First-principles data

When VCrN (space group P4/nmm) is calculated with r²SCAN, the volume per atom is 10 A^3/atom.
When KRbFrAs (space group F-43m) is calculated with r²SCAN, the volume per atom is 39 A^3/atom.
When Hf₂La₃N₅ (space group I4/mmm) is calculated with r²SCAN, the volume per atom is 17 A^3/atom.
When La2SnO5 (space group P21/c) is calculated with r2SCAN+rVV10, the volume per atom is 14 A^3/atom.
We ran r²SCAN on In₃Sr₂N₂ (space group P2₁/m) and found that its volume per atom is 22 A^3/atom.
When CdSbAs (space group I2₁2₁2₁) is calculated with HSE06+D3, the volume per atom is 26 A^3/atom.
When In₂Si (space group C2/m) is calculated with r²SCAN, the volume per atom is 25 A^3/atom.
When ZrSc₂Te₅ (space group P1) (NSP calculation) is calculated with r2SCAN+rVV10, the volume per atom is 31 A^3/atom.
When CrMg₅As₄ (space group I2₁2₁2₁) is calculated with r2SCAN+rVV10, the volume per atom is 23 A^3/atom.
We ran HSE06+D3 on Bi₄Te₅ (space group P-3m1) and found that its volume per atom is 32 A^3/atom.
We ran r2SCAN+rVV10 on NbKSe₂ (space group Cm) and found that its volume per atom is 24 A^3/atom. In experiments on NbKSe2 (P63/mmc), the volume is 22.34 Å³/atom (diffraction).
We ran r2SCAN+rVV10 on SnCu₂O₅ (space group P2₁/c) and found that its volume per atom is 11 A^3/atom.
We ran r²SCAN on AlCd₂CuSe₄ (space group I-42m) and found that its volume per atom is 25 A^3/atom.
When Co₂Bi₂O₅ (space group Iba2) is calculated with r2SCAN+U+rVV10, the volume per atom is 15 A^3/atom.
When MoPNSe₃ (space group Pmc2₁) is calculated with r2SCAN+rVV10, the volume per atom is 22 A^3/atom.
We ran r²SCAN on Y₅Gd₃O₁₂ (space group P1) and found that its volume per atom is 15 A^3/atom.
We ran r2SCAN+rVV10 on indium(III) sulfide (space group Fddd) and found that its volume per atom is 23 A^3/atom. When In2S3 (R-3c) is measured, the volume is 21.83 Å³/atom (diffraction).
When Ag3InGeO5 (space group P-1) is calculated with r²SCAN, the volume per atom is 14 A^3/atom.
When GeSb₄Se₄ (space group P-3m1) is calculated with r2SCAN+D4, the volume per atom is 28 A^3/atom.
We ran r²SCAN on Al6O8(O2) (space group C2/m) and found that its volume per atom is 9 A^3/atom.
We ran r²SCAN on OI-titanium dioxide (space group Pbca) and found that its volume per atom is 9 A^3/atom. In the lab, it shows a volume of 10.72 Å³/atom (diffraction).
We ran r²SCAN on Ru₂Zn₂O₅ (space group C2/m) and found that its volume per atom is 11 A^3/atom.
When FeSrBa₂N₃ (space group C2/m) is calculated with r²SCAN, the volume per atom is 19 A^3/atom.
We ran r2SCAN+rVV10 on Sn₂GaCoSb₃ (space group Pmmm) and found that its volume per atom is 24 A^3/atom.
When NbInF₈ (space group C2/c) is calculated with r2SCAN+rVV10, the volume per atom is 14 A^3/atom.
When PtCa₂GeP₄ (space group P1) is calculated with r²SCAN, the volume per atom is 21 A^3/atom.
We ran r2SCAN+rVV10 on freboldite (cobalt(II) selenide) and found that its volume per atom is 15 A^3/atom. In experiments on it, the volume is 15.12 Å³/atom (diffraction).
We ran r²SCAN on Ru₂Ca₅N₆ (space group C2/c) and found that its volume per atom is 15 A^3/atom.
We ran r2SCAN+rVV10 on Al₂NbC₃ (space group R3m) and found that its volume per atom is 11 A^3/atom.
When Rh₂Se₃ (space group Pbcn) (NSP calculation) is calculated with r2SCAN+rVV10, the volume per atom is 18 A^3/atom.
We ran GGA-PBEsol on FeNiAs (space group P4/nmm) and found that its volume per atom is 12 A^3/atom.
We ran r²SCAN on AlCo₃Hf₂ (space group P-3m1) and found that its volume per atom is 14 A^3/atom.